PBE+D3(BJ) gives MoWS$_{2}$Te$_{2}$ [P$\bar{6}$m2] an average volume per atom of 20.5 Å3/atom.

DFT-PBEsol predicts that VBiO$_{4}$ [Cmmm] has an average volume per atom of 12.7 Å3/atom. Measurements on VBiO4 (Pbcn) find a volume of 13.51 Å³/atom (diffraction).

rVV10 gives Ga2NI [P-6m2] an average volume per atom of 22.6 Å3/atom.

GFN1-xTB (tight binding) predicts that Zr2SSe3 [P3m1] (remark: doubtful: it relaxed to a cell whose proportions differ from the given one's by over 8%) has an average volume per atom of 23.7 Å3/atom.

DFT-PBEsol gives AgNaCl$_{2}$ [P$\bar{3}$m1] an average volume per atom of 21.0 Å3/atom.

EAM (force field) predicts that Ni$_{8}$CoFe$_{3}$ [P2/m] ([001] axis strained uniaxially by +0.75%) has an average volume per atom of 11.1 Å3/atom.

MACE-MPA-0 (machine-learned potential) predicts that ZrSi$_{5}$N$_{8}$ [R$\bar{3}$m] has an average volume per atom of 9.4 Å3/atom.

DFT-PBE gives TaBiO$_{4}$ [Cmmm] an average volume per atom of 14.5 Å3/atom. In experiments on TaBiO4 (Pnna), the volume is 13.72 Å³/atom (diffraction).

rev-vdW-DF2 predicts that ordered MoSe$_{0.5}$Te$_{1.5}$ [P3m1] (+0.5% (0001) biaxial strain) has an average volume per atom of 24.5 Å3/atom.

rev-vdW-DF2 predicts that ordered Sn$_{0.5}$Ge$_{0.5}$O [P4/nmm] (-1.5% (001) biaxial strain) has an average volume per atom of 15.7 Å3/atom.

MACE-MPA-0 (machine-learned potential) predicts that VTa$_{2}$C$_{3}$ [Immm] (-1.2% (001) biaxial strain) has an average volume per atom of 10.4 Å3/atom.

PBE+D3 predicts that ZnMgPI [P3m1] (8 GPa) has an average volume per atom of 23.2 Å3/atom.

GFN1-xTB (tight binding) gives SnPb$_{4}$Se$_{5}$ [R$\bar{3}$m] (+0.5% (0001) biaxial strain) an average volume per atom of 25.3 Å3/atom.

DFT-PBEsol predicts that Ti$_{3}$MoW$_{2}$Si$_{3}$ [I4mm] has an average volume per atom of 14.6 Å3/atom.

DFT-PBE gives Cu$_{4}$ZrLu$_{2}$Ca [R$\bar{3}$m] an average volume per atom of 19.7 Å3/atom.

PET-OMAD-S (machine-learned potential) gives baddeleyite-type HfO$_{2}$ ([010] axis strained uniaxially by -1%) an average volume per atom of 11.3 Å3/atom. When unstrained HfO2 (P21/c) is measured, the volume is 11.53 Å³/atom (diffraction).